Simulation summary

Formula; Space group; System; experimental value; Method; Remark; Result
Ga2AlAsTe3; Cm; -; -; r2SCAN meta-GGA; -; energy of formation -0.44 eV/atom
Au3Si; I4/mmm; -; -; r2SCAN meta-GGA; -; energy of formation 0.22 eV/atom
Na2HgGeTe4; I-42m; -; -; HSE06 hybrid DFT; -; "calculated least direct gap 0.64 eV; calculated band gap with spin-orbit coupling 0.50 eV; density 5.66 g/cm³; energy above competing phases 41 meV/atom"
Hf5GaSn3; P6_3/mcm; -; -; DFT (PBEsol); -; "shear modulus 78 GPa; Young's modulus 195 GPa"
Zr2SnN; P63/mmc; (10-10) surface; -; DFT (PBEsol); -; work function 3.45 eV
NbGa3; I4/mmm; -; -; r2SCAN meta-GGA; -; "product of λ and the phonons' mean square energy in r2SCAN, with any correction for spin-orbit coupling 58 meV²; logarithmic mean energy of the phonons that couple in r2SCAN, with any correction for spin-orbit coupling 19.2 meV"
Ho2Tm2Ir3; R-3m; -; -; r2SCAN meta-GGA; -; "shear modulus 48 GPa; Young's modulus 127 GPa"
GeIrO4; Cmmm; -; -; r2SCAN meta-GGA; -; bulk modulus 267 GPa
NiO; Fm-3m; -; "density 6.8 g/cm³ (theoretical density); NiO (R-3m): band gap 4.0 eV (powder, O K-edge x-ray emission and absorption)"; HSE06 hybrid DFT; -; "calculated least direct gap 4.99 eV; density 6.82 g/cm³; energy above competing phases -133 meV/atom"
ZrTa2C2; Immm; -; -; r2SCAN meta-GGA; -; energy of formation -0.77 eV/atom
MgIr6Al5; Immm; -; -; r2SCAN meta-GGA; -; energy of formation -0.99 eV/atom
Ni2FeSbO6; R3; -; -; r2SCAN+U; -; "density 6.20 g/cm³; energy above competing phases 21 meV/atom"
Li3OCl; Pm-3m; -; -; r2SCAN meta-GGA; -; "density 2.10 g/cm³; energy above competing phases 25 meV/atom; cohesive energy 3.77 eV/atom"
Sr4CdTl3; I4/mmm; -; -; DFT (PBEsol); -; energy of formation -0.44 eV/atom
BaTi2O5; Pnma; -; -; TASK; -; calculated excess of the least direct gap over the band gap in TASK 0.19 eV
LaPr3PdCu3; Pmm2; -; -; r2SCAN meta-GGA; 4f moments left out; net moment 0.00 μB/atom
Mn5CrO8; C2/m; -; -; r2SCAN meta-GGA; -; bulk modulus 163 GPa
GaAlAsP; R3m; temperature: 300; -; Boltzmann equation in the hybrid HSE06; -; "mean lattice thermal conductivity at 300 K by the Boltzmann equation in HSE06 47.89 W/(m K); lattice thermal conductivity in its worst direction at 300 K by the Boltzmann equation in HSE06 39.36 W/(m K); ratio of the best direction's lattice thermal conductivity to the worst's at 300 K by the Boltzmann equation in HSE06 1.32; mean width of the phonons, as a share of their frequency, at 300 K by the Boltzmann equation in HSE06 0.37 %; share of the lattice thermal conductivity that is tunnelling between modes at 300 K by the Boltzmann equation in HSE06 0.20 %"
Bi2SnTe4; R-3m; -; -; HSE06 hybrid DFT; without spin-orbit coupling; calculated band gap 0.67 eV
Mg2Al2Se4S; P3m1; carriers: holes; -; a thermal average over PBEsol's bands (fitted to HSE06's, with spin-orbit coupling); -; holes' conductivity mass on HSE06's bands 0.895 mₑ
GaSiO3; P-31m; -; -; r2SCAN meta-GGA; -; "lattice thermal conductivity along a at 300 K by the Boltzmann equation in r2SCAN 49.70 W/(m K); lattice thermal conductivity along b at 300 K by the Boltzmann equation in r2SCAN 49.70 W/(m K); lattice thermal conductivity along c at 300 K by the Boltzmann equation in r2SCAN 30.01 W/(m K); free path beyond which half of the heat is carried at 300 K by the Boltzmann equation in r2SCAN 295.7 nm; mean lattice thermal conductivity with one isotope of each element at 300 K by the Boltzmann equation in r2SCAN 43.72 W/(m K); share of the heat-carrying phonons' scattering that is by four-phonon collisions at 300 K by the Boltzmann equation in r2SCAN 2.0 %"
Ga2SnTe; I-42d; -; -; HSE06+D3; -; "calculated least direct gap 0.88 eV; calculated band gap with spin-orbit coupling 0.68 eV; density 5.58 g/cm³; energy above competing phases 46 meV/atom"
PtSi; P212121; -; -; DFT-LDA; -; "shear modulus 76 GPa; Young's modulus 200 GPa"
β-InSe; -; -; band gap 1.34 eV (as the energy of the lowest free exciton, at 17 K, by optical absorption, on a single crystal); HSE06 hybrid DFT; -; calculated least direct gap 1.11 eV
Zr8C3O2; R-3m; -; -; r2SCAN meta-GGA; -; "density 6.61 g/cm³; energy above competing phases 20 meV/atom; cohesive energy 7.10 eV/atom; states at Fermi level 0.40 per eV per atom"
AgCd2GaO4; I-42m; -; -; r2SCAN meta-GGA; without scattering by electrons; "lattice thermal conductivity along a at 300 K by the Boltzmann equation in r2SCAN 1.24 W/(m K); lattice thermal conductivity along b at 300 K by the Boltzmann equation in r2SCAN 1.24 W/(m K); lattice thermal conductivity along c at 300 K by the Boltzmann equation in r2SCAN 1.07 W/(m K); mean lattice thermal conductivity with one isotope of each element at 300 K by the Boltzmann equation in r2SCAN 1.19 W/(m K); lattice thermal conductivity in its best direction at 300 K by the Boltzmann equation in r2SCAN 1.24 W/(m K)"
Mg2ZnS3; Cmc21; -; -; HSE06 hybrid DFT; -; calculated least direct gap 4.19 eV
Zr2As3Se; P4mm; -; -; anisotropic Eliashberg theory in r2SCAN; -; superconducting temperature by anisotropic Eliashberg theory in r2SCAN, with any correction for spin-orbit coupling 0.0 K
Ni3GeS; Pnma; wavelength: 633, thickness: 10; -; r2SCAN+rVV10; -; "yellowness b* 3; chroma C* 4; share of sunlight that a flat surface absorbs 44 %; transmittance of daylight through a film 10 nm thick 26 %; width of the hyperbolic range of photon energy 0.00 eV; contrast of the reflectance between polarisations at 633 nm 12 points"
SrAl4O7; C2/c; -; SrAl4O7 (C2/c): optical gap 5.11 eV (powder, doped with 15% Dy3+, combustion synthesis, UV absorption); HSE06 hybrid DFT; -; calculated least direct gap 5.59 eV
Ni4Ga3Ge; R3; (2-1-13) surface, NM calculation; -; r2SCAN meta-GGA; -; surface energy 1.49 J/m2
Sc4PtAl; F-43m; -; -; r2SCAN meta-GGA; -; energy of formation -0.70 eV/atom